Computed values

PBE0 run on CsTaO3 in Pbcm finished: volume = 21.7 Å³ per atom
Boltzmann equation in PET-MAD, on a structure that the potential relaxed and DFT didn't run on orthorhombic PdSeS in Pca21, #29, temperature: 300 finished: share of the lattice thermal conductivity that is tunnelling between modes at 300 K by the Boltzmann equation in a learned potential = 3.63 %, share of the heat-carrying phonons' scattering that is by four-phonon collisions at 300 K by the Boltzmann equation in a learned potential = 12.1 %, free path beyond which half of the heat is carried at 300 K by the Boltzmann equation in a learned potential = 36.9 nm, lattice thermal conductivity along a at 300 K by the Boltzmann equation in a learned potential = 0.41 W/(m K), lattice thermal conductivity along b at 300 K by the Boltzmann equation in a learned potential = 8.76 W/(m K), lattice thermal conductivity along c at 300 K by the Boltzmann equation in a learned potential = 9.99 W/(m K)
r²SCAN+rVV10 run on rosickyite (S), (001) surface plane finished: surface energy = 0.13 J/m²
r²SCAN run on tetragonal PtS(111) slab in P42/m, #84 finished: surface energy = 1.21 J/m²
r²SCAN run on monoclinic Nd4TaN5(101) slab in C2/m, #12 finished: surface energy = 1.00 J/m²
r²SCAN run on orthorhombic Fe2Co7Al2B8 in Imm2, #44 (remark: the magnetic order is undecided) finished: net moment = 0.00 μB per atom
r²SCAN run on fluorite-type BaBr2 in Fm-3m finished: volume = 38.4 Å³ per atom [observed: BaBr2 (Pnma): volume = 33.90 Å³/atom (diffraction)]
r²SCAN run on orthorhombic Sn4O7F(103) slab in Imm2, #44 finished: surface energy = 0.77 J/m²
r²SCANh, of the electrons alone, at long wavelengths run on LaAg2Ti2NbO9 in Fmmm finished: refractive index = 2.442, birefringence = 0.019
r²SCAN run on CeMnO3 perovskite in Pnma, #62 finished: density = 6.66 g/cm³, energy above competing phases = 19 meV/atom, cohesive energy = 6.12 eV/atom, states at Fermi level = 0.77 per eV per atom
r²SCAN run on monoclinic Be2B2O5 in P21, #4, temperature: 300 finished: lattice thermal conductivity along c at 300 K by the Boltzmann equation in r2SCAN = 60.43 W/(m K)
r²SCAN+U run on monoclinic VO(SO4) in C2, #5 finished: density = 3.45 g/cm³, energy above competing phases = 22 meV/atom [observed: VO(SO4) (α, P4/n): density = 3.36 g/cm³ (powder, X-ray density)]
r²SCAN+U run on monoclinic K2Mn3Fe2O10 in C2/m, #12 finished: volume = 13.8 Å³ per atom
r²SCAN run on orthorhombic BaPd3Sb4(131) slab in Cmcm, #63 finished: surface energy = 0.48 J/m²
r²SCAN, with HSE06's ε∞ run on Gd2Ge2O7 in Fd-3m finished: highest vibration at Γ, with the longitudinal shift = 725 cm⁻¹
r²SCAN run on triclinic Nb2ON2F in P-1, #2 finished: volume = 11.1 Å³ per atom